Within r2SCAN+rVV10, NbW3S8 (Pmm2) is found to have a volume of 18.4 Å³ per atom.
Within DFT-r2SCAN, NaMn2SbSe (I4mm) is found to have a largest atomic moment of 4.05 μB, a magnetisation of 0.00 T and a lead of parallel spins over the best other order of -390 meV per magnetic atom.
tetragonal Ni5Co4H (I4/mmm) (double counting: fixed, kelvin: 600) was studied in PBEsol+DMFT at 600 K with a fixed double counting, paramagnetic, where its paramagnet's gap by DMFT equals 0.0 eV, its mass enhancement by DMFT equals 2.4, its electronic heat capacity coefficient γ by DMFT, per formula unit equals 184.6 mJ/(mol K²), its paramagnet's largest lasting local moment along one axis by DMFT equals 1.0 μB and its largest instantaneous local moment along one axis by DMFT equals 1.68 μB.
Within r2SCAN+U, CuFeCl4 (P-42c) is found to have a theoretical least direct gap of 1.21 eV.
tetragonal SnNi5Te2 (I4/mmm) was studied in DFT-PBE, where its formation energy equals -0.22 eV per atom.
Within DFT-PBE, orthorhombic ScYCaO4 (Imma) is found to have a magnetic moment of 0.00 μB per atom.
rhombohedral Ni3Zn2F12 (R-3) was studied in r2SCAN+U, where its density equals 4.67 g/cm³ and its energy above competing phases equals 20 meV/atom.
Within DFT-r2SCAN, tetragonal TiGdNaO4 (P4/nmm) is found to have a magnetic moment of 0.00 μB per atom.
Within DFT-r2SCAN, orthorhombic Ir2GaInS6 (Fdd2) is found to have a shear modulus of 45 GPa and a Young's modulus of 118 GPa.
Within r2SCAN+rVV10, PbBiO2Br (P4/mmm) is found to have an energy above competing phases of 17 meV/atom.
Within r2SCAN+rVV10, VPS3 (P-31m) (orbitals: P S V) is found to have a share of V d at the top of a free layer's filled states of 82 %, a share of P s at the bottom of a free layer's empty states of 7 %, a share of P p at the bottom of a free layer's empty states of 28 %, a share of S s at the bottom of a free layer's empty states of 8 %, a share of S p at the bottom of a free layer's empty states of 20 % and a share of V s at the bottom of a free layer's empty states of 0.0 %.
TlSr2MnO5 (Ima2) (element: Mn) was studied in PBEsol+U+V (U and V by linear response), where its largest moment of an atom by PBEsol+U+V equals 3.21 μB.
Within DFT-r2SCAN, monoclinic Os4W7V5 (P2) is found to have a formation energy of -0.18 eV per atom.
cubic NbRb2Br6Cl (Fd-3m) (NSP calculation) was studied in DFT-r2SCAN, where its density equals 3.54 g/cm³ and its cohesive energy equals 3.17 eV/atom.
Within DFT-PBE, orthorhombic germanium(II) sulfide (Cmcm) is found to have a formation energy of -0.22 eV per atom. Experiment gives GeS (Pnma) a formation enthalpy of -69 kJ/mol (298 K).
cubic SnTiRh2 (Fm-3m) was studied in DFT-PBE, where its density equals 9.64 g/cm³, its energy above competing phases equals 11 meV/atom, its cohesive energy equals 5.62 eV/atom and its states at Fermi level equals 1.33 per eV per atom.
Within vdW-DF-cx, rhombohedral Bi2Ca3Br6 (R-3m) is found to have a magnetic moment of 0.00 μB per atom.
Within r2SCAN+rVV10, tetragonal UK2Cl6 (I4/mmm) is found to have a formation energy of -2.26 eV per atom. Experimentally, UK2Cl6 (phase not stated) has a formation enthalpy of -461.8 kcal/mol (298 K).
Ni2TeO6 (P312) was studied in r2SCAN+U, where its volume equals 10.3 Å³ per atom.
Within DFT-r2SCAN, trigonal PbNaRbF6 (P312) is found to have a density of 4.06 g/cm³, an energy above competing phases of 20 meV/atom and a cohesive energy of 3.69 eV/atom.
trigonal WVKCl6 (P3) was studied in r2SCAN+U, where its magnetic moment equals 0.00 μB per atom.
tetragonal Ag2GdGe2 (I4/mmm) was studied in DFT-r2SCAN, where its theoretical band gap equals 0.00 eV.
NaMnCl3 (Pnma) was studied in r2SCAN+U, where its density equals 2.77 g/cm³ and its energy above competing phases equals 13 meV/atom. In the lab, NaMnCl3 (ilmenite type, R-3) shows a density of 2.62 g/cm³ (293 K, immersion in toluene).
orthorhombic PtCs4I2 (Imma) was studied in DFT-PBE, where its formation energy equals -0.88 eV per atom.
Within DFT-r2SCAN, Mn2OSe (I-42d) is found to have a density of 4.86 g/cm³ and a cohesive energy of 4.36 eV/atom.
triclinic FeCaF6 (P-1) was studied in r2SCAN+U, where its density equals 3.16 g/cm³.
Cs2TlMoF6 (Fm-3m) was studied in DFT-PBE, where its formation energy equals -2.42 eV per atom.
hexagonal vanadium(II) sulfide (P63/mmc) was studied in DFT-r2SCAN, where its formation energy equals -1.32 eV per atom. In the lab, it shows a formation enthalpy of -188 kJ/mol (B8, 298 K).
half-Heusler SnNiTh was studied in DFT-PBE, where its formation energy equals -0.69 eV per atom.
Within r2SCAN+rVV10, CoNiSb2 (P-3m1) is found to have a volume of 16.6 Å³ per atom.
double perovskite CuBa2TeO6 was studied in DFT-PBE, where its volume equals 14.2 Å³ per atom. As measured, CuBa2TeO6 (I4/m) has a volume of 13.50 Å³/atom (diffraction).
Within DFT-r2SCAN, rhombohedral TlRbO2 (R-3m) is found to have a lowest optical vibration at Γ of 72 cm⁻¹ and a highest vibration at Γ, without the longitudinal shift of 425 cm⁻¹.